When unstrained CaSb2O6 (P-31m) is measured, the volume is 13.27 Å³/atom (294 K, diffraction). GGA-PBEsol gives PbSb2O6-type calcium metaantimonate (P$\bar{3}$1m, trigonal) (+1.5% uniaxial strain along [1-100]) a volume of 13 Å³/atom.

GGA-PBEsol predicts that Zn$_{3}$Hg$_{2}$S$_{4}$Se (R3m, rhombohedral) has a volume of 22 Å³/atom.